Simulation summary

compound, symmetry, method, remark, formation energy from the elements [eV atom⁻¹], experimental value
Sc₂AsSb, "Imma, orthorhombic", PBEsol, -, -1.16, -
Pd₄Zr₂HfAs₄, "Pm, monoclinic", TPSS, doubtful: it includes the strain energy of another functional's geometry, -0.85, -
CH2N4, P1, PET-OMat-S+D3(BJ) (machine-learned potential), -, 0.04, formation enthalpy = 237.1 kJ/mol (quoted from the NIST WebBook)
CaAuGa, Pnma, r2SCAN, -, -0.77, -
CdMg₃N₂O, "P4/mmm, tetragonal", r2SCAN, -, -1.11, -
Co₇Ti₂, "Fmmm, orthorhombic", optB86b-vdW, doubtful: it includes the strain energy of another functional's geometry, -0.20, -
Nb3WSi2C6, P3m1, r2SCAN, -, 0.08, -
Mg4Zr4Pd7Pt, Cm, HSE06, -, -0.82, -